Calculated properties

Compound	Symmetry	System	Functional	Calculated band-gap energy [eV]	experiment
orthorhombic O3Sn2Sr	Ibca	-	HSE06	2.84	-
rhombohedral Co8Ga3Li3Sn5Ta8	R3m	-	r²SCAN	1.07	-
monoclinic AlLiS4Sn2	P21	-	HSE06+D3	1.99	-
Ba4Zn4Ge19	R3c	-	HSE06	0.55	-
AgCdAsS3	P4322	-	HSE06	2.10	AgCdAsS3 (C2/c): band gap = 2.2 eV (powder)
monoclinic Ge4O32RhSbSn10	Cm	-	HSE06	1.71	-
orthorhombic N2ZnZr	Pna21	spin-paired calculation	HSE06	3.76	-
monoclinic In2P4S12Zn	P2	-	evGW0	3.06	-
rhombohedral Bi2Cs3Cu3O6	R-3m	-	HSE06	2.44	-
tetragonal Na2O5Si2	I4/m	-	r²SCAN	4.76	-
monoclinic H2N3OReW	Pm	-	HSE06	1.31	-
orthorhombic CoGeLuO5	Pbam	-	r²SCAN	1.69	-
triclinic Ac6I10Ni	P-1	-	HSE06	0.42	-
cubic In12Sn5Te12	I-43m	-	HSE06	1.16	-
tetragonal AlIrSr	P4/nmm	-	HSE06	0.00	-
3R-TaS2	R3m	-	optB88-vdW	0.00	-
trigonal Ba7Br48Ca16Hg	P3	-	r2SCAN0	4.92	-
orthorhombic AuBr24Cl12Sr12Tl11	Imm2	-	HSE06	4.41	-
Mn2IrB5	P-3m1	-	r²SCAN	0.00	-
AlTa2O6	P42/mnm	-	r²SCAN	0.72	-
hexagonal CsN36Si18Ta5W4	P-6	-	PBEsol	0.00	-
orthorhombic AcCu8In7O16	Cmcm	-	HSE06	1.83	-
hexagonal Ba3O26Si4Ta6	P-62m	-	HSE06	4.65	-
tetragonal GaIr2SbTa2	I-42d	-	HSE06	1.37	-
triclinic Ge15STa48	P1	-	r²SCAN	0.00	-
orthorhombic As4Ba4Sr	Cmce	-	r²SCAN	0.78	-
rhombohedral GeHP	R3m	-	HSE06+D3	1.84	-
Cs2PbW3O12	P213	-	HSE06	3.89	-
Cs2WO(O2)F4	Cmc21	-	HSE06	4.94	-
orthorhombic O5SiZn2	Imm2	-	HSE06	4.40	-
orthorhombic Cs3Cu2LiSTe2	Cmcm	-	r2SCANh	2.75	-
orthorhombic ordered Ga0.75Al0.25N	Pmn21	-	HSE06	3.82	Ga0.75Al0.25N (alloy, amorphous): optical gap = 4.1 eV (film, from transmission cutoff near 300 nm, UV-visible transmission)